At the PBEsol level, tetragonal ordered Co2Hf0.5Zr0.5Si2 in P4/mmm, #123 (+3.6% [110] uniaxial strain) shows a V/N of 13.3 A^3/atom.
According to PBE, orthorhombic HfVTi2Si4 in Pmm2, #25 has a V/N of 15.3 A^3/atom.
At the r2SCAN level, orthorhombic NiSi in Pmmn, #59 shows a V/N of 11.3 A^3/atom. Experimentally, NiSi (Pnma) has a volume of 12.09 Å³/atom (diffraction).
At the PET-MAD-S 1.6 (machine-learned potential) level, hexagonal IrCuAl6 in P-6m2, #187 (under 10 GPa) shows a V/N of 14.3 A^3/atom.
At the LDA level, trigonal ordered Ge0.625Si0.375 in P3m1, #156 ((0001) plane strained biaxially by +1.5%) shows a V/N of 21.8 A^3/atom.
At the r2SCAN+D3(BJ) level, Hg3S2Te in I-4m2 shows a V/N of 28.5 A^3/atom.
At the rVV10 level, CdSnS2 in P4/nmm (at 2 GPa) shows a V/N of 23.4 A^3/atom.
According to PBE, orthorhombic Ta2O5 in Pbam, #55 has a V/N of 17.8 A^3/atom. When Ta2O5 (Pmmm) is measured, the volume is 12.73 Å³/atom (diffraction).
According to GFN1-xTB (tight binding), monoclinic SnSi2Ge3 in Cm, #8 (Imm2 ordered phase) has a V/N of 24.4 A^3/atom.
According to PBE, trigonal Mg3CdZn2O6 in P3m1, #156 has a V/N of 13.0 A^3/atom.
At the SCAN level, hexagonal TaMoCo6 in P-6m2, #187 shows a V/N of 11.3 A^3/atom.
According to PBEsol, trigonal Cd6S5Te in P3m1, #156 has a V/N of 26.2 A^3/atom.
According to SevenNet-l3i5 (machine-learned potential), cubic AgCuCoSn in F-43m, #216 (under 10 GPa) has a V/N of 14.4 A^3/atom.
At the PBE level, 2H-BaMnO3 in P63/mmc, #194 shows a V/N of 14.1 A^3/atom. As measured, BaMnO3 (P63/mmc) has a volume of 13.54 Å³/atom (diffraction).
At the PET-OMAD-S (machine-learned potential) level, rhombohedral ScInO3 in R3c, #161 shows a V/N of 12.2 A^3/atom.
At the PBEsol level, tetragonal Na2Zn2SiSe in P4mm, #99 shows a V/N of 20.4 A^3/atom.
According to r2SCAN, rhombohedral B6P in R-3m, #166 has a V/N of 8.7 A^3/atom.
At the PBE level, NiFe in P4/nmm (started as P4/nmm) shows a V/N of 11.3 A^3/atom. As measured, NiFe (P4/mmm) has a volume of 11.49 Å³/atom (diffraction).
At the PBEsol level, hexagonal Sc2LuAlO6 in P-6m2, #187 shows a V/N of 11.9 A^3/atom.
At the PBEsol level, Sc2GaN3 in I4/mmm shows a V/N of 10.7 A^3/atom.
At the PET-OMat-S (machine-learned potential) level, rhombohedral Li16Nb2N8O in R-3, #148 shows a V/N of 9.7 A^3/atom.
At the PBE level, HfSiO4 in F-43m shows a V/N of 23.0 A^3/atom. Experimentally, HfSiO4 (I41/amd) has a volume of 10.73 Å³/atom (diffraction).
At the PBEsol level, B2 MnRh shows a V/N of 13.3 A^3/atom. In experiments on it, the volume is 14.20 Å³/atom (diffraction).
At the PET-OMat-S (machine-learned potential) level, zinc blende Sn0.5Ge0.5 (under 1.5 GPa) shows a V/N of 29.1 A^3/atom.